{"compound": "Ga5Al3Bi8", "space_group": "Amm2", "method": "PET-OMAD-S (machine-learned potential)", "remark": "without LO-TO splitting", "highest phonon wavenumber at q = 0 (without LO–TO splitting) [cm^-1]": 284}
{"compound": "HgAuSc4C2", "space_group": "#187", "method": "r2SCAN", "density of states within about 0.2 eV of the Fermi energy [states/eV per atom]": 0.635}
{"compound": "TiAu2", "space_group": "P6/mmm", "method": "PBEsol", "remark": "without LO-TO splitting", "highest phonon wavenumber at q = 0 (without LO–TO splitting) [cm^-1]": 179}
{"compound": "ordered Cd0.8Zn0.2Se", "space_group": "#82", "system": "-3.6% isotropic strain within the (001) plane", "method": "SCAN0", "theoretical min. direct gap [eV]": 2.374}
{"compound": "Pd3S", "space_group": "Cmcm", "system": "-3% uniaxial strain along [100]", "method": "HSE06", "cell volume per atom [Å³ per atom]": 15.6}
{"compound": "InAlAsSb", "space_group": "P4/mmm", "method": "SCAN", "cell volume per atom [Å³ per atom]": 23.1}
{"compound": "Sn2Te3", "space_group": "R-3m", "system": "-1.5% biaxial strain in the (0001) plane", "method": "rVV10", "density of states within about 0.2 eV of the Fermi energy [states/eV per atom]": 0.507, "elastic strain energy [meV atom⁻¹]": 1.898, "mean in-plane stress σ_∥ (positive = tensile) [GPa]": -0.652}
{"compound": "WCaO4", "space_group": "#88", "method": "r2SCAN", "cell volume per atom [Å³ per atom]": 13.1, "measured": "volume 13.03 Å³/atom (diffraction)"}
{"compound": "MnS2", "space_group": "#42", "method": "rev-vdW-DF2", "net magnetization [Bohr magnetons per atom]": 0.34}
{"compound": "AuMnSe4", "space_group": "#10", "system": "uud state", "method": "LDA", "theoretical band gap [eV]": 0.00}
{"compound": "SnZnMn6", "space_group": "#6", "system": "external pressure of 8 GPa", "method": "PBEsol", "cell parameter a [Å]": 5.159, "b [Å]": 4.122, "cell length c [Å]": 5.207, "calculated density [g/cm³]": 8.872, "average nearest-neighbor distance [Å]": 2.438, "shortest bond length from Zn to its first coordination sphere [Å]": 2.535}
{"compound": "SnZnCu2S4", "space_group": "#121", "system": "+1.5% strain applied along the [110] axis", "method": "HSE06", "cell volume per atom [Å³ per atom]": 20.2, "measured": "unstrained SnZnCu2S4 (I-4): volume 20.02 Å³/atom (293 K, diffraction)"}
{"compound": "C17H10N5O8Se4", "space_group": "#2", "system": "at the lattice parameters of C17H10N5O8S4", "method": "r2SCAN+D3(BJ)", "orientationally averaged effective hole mass (harmonic average) [m0]": 2.070, "G_VRH [GPa]": 6.59, "VRH-averaged elastic modulus E [GPa]": 17.58, "Poisson's ratio (Voigt–Reuss–Hill average)": 0.333}
{"compound": "GaSeF", "space_group": "#186", "method": "HSE06", "theoretical min. direct gap [eV]": 1.371, "orientationally averaged effective hole mass (harmonic average) [m0]": 0.210}
{"compound": "V3TiO8", "space_group": "#6", "method": "r2SCAN", "cell volume per atom [Å³ per atom]": 15.7}
{"compound": "PbSnSi4CGe5", "space_group": "#146", "system": "(0001)-plane biaxial strain: +2.4%, cell clamped out of plane", "method": "PBEsol", "theoretical band gap [eV]": 0.00}